Simulation summary

When ZrIr3 (Pm-3m) is measured, the volume is 15.33 Å³/atom (diffraction).
Task: estimate the r²SCAN+rVV10 result for L12 ZrIr3 (space group No. 221).
Answer: volume per atom 15.3 Å^3/atom

Task: estimate the r²SCAN+U result for UWO6 (space group P21).
Answer: static dielectric constant κ 21.7